How well do first-principles methods describe CeMn2Si2 (I4/mmm)?

Lattice constant c: calculated: DFT (PBEsol) 10.25 Å | experiment: 10.435 Å (ThCr2Si2-type tetragonal, 4 K, neutron powder diffraction); 10.519 Å (X-ray diffraction); 10.523 Å (ThCr2Si2 type, powder, X-ray diffraction)
Lattice constant a: calculated: DFT (PBEsol) 3.896 Å | experiment: 3.97 Å (ThCr2Si2-type tetragonal, 4 K, neutron powder diffraction); 4.01 Å (ThCr2Si2 type, powder, X-ray diffraction)